First-principles data

Formula	Symmetry	Theory	Result	expt.
chalcopyrite copper aluminum disulfide	-	HSE06 hybrid DFT	theoretical minimum direct band gap 3.15 eV; D_calc 3.44 g/cc	band gap 3.5 eV (chalcopyrite, direct), density 3.47 g/cm³ (chalcopyrite)
calcium cyanamide	R3̄m	HSE06 hybrid DFT	theoretical minimum direct band gap 5.64 eV	-
Cs3Cu2Cl5	Pnma	HSE06 hybrid DFT	theoretical minimum direct band gap 4.24 eV; theoretical Eg (with SOC) 4.22 eV	-
PtSbAs	P2₁3	r2SCAN meta-GGA	theoretical minimum direct band gap 0.62 eV	-
ordered In₀.₂₅Al₀.₇₅P	P6₃mc	HSE06 hybrid DFT	theoretical minimum direct band gap 2.32 eV	-
SnAl₄Sb₂Te	I4̄	r²SCAN+rVV10	theoretical minimum direct band gap 1.19 eV	-
uranium dinitride	P4₂/mnm	r2SCAN meta-GGA	theoretical minimum direct band gap 0.96 eV	-
VGaI₃	R3c	HSE06 hybrid DFT	theoretical minimum direct band gap 2.65 eV	-
Cd₂HgSeS₂	Cmc2₁	HSE06+D3	theoretical minimum direct band gap 1.44 eV; theoretical Eg (with SOC) 1.39 eV; D_calc 6.13 g/cc; ΔE vs. competing phases 21 meV/atom	-
sodium tetrasilicate	Ccc2	HSE06 hybrid DFT	theoretical minimum direct band gap 6.76 eV	-
CsAgTe	Pmma	HSE06 hybrid DFT	theoretical minimum direct band gap 2.19 eV; theoretical Eg (with SOC) 2.12 eV	-
CaSnSiO5	C2/c	HSE06 hybrid DFT	theoretical minimum direct band gap 5.43 eV; theoretical Eg (with SOC) 5.34 eV	-
LaMgAgAs2	P3m1	r2SCAN meta-GGA	theoretical minimum direct band gap 1.61 eV	-
germanium monosulfide	R3̄m	HSE06 hybrid DFT	theoretical minimum direct band gap 0.81 eV; theoretical Eg (with SOC) 0.48 eV	GeS (Pnma): smallest direct gap 1.6 eV (single crystal, room-temperature absorption), band gap 1.6 eV
CaPtSiO5	C2/c	HSE06 hybrid DFT	theoretical minimum direct band gap 2.38 eV	-
IrMg₂H₅	P4/nmm	HSEsol	theoretical minimum direct band gap 2.64 eV; D_calc 5.76 g/cc	-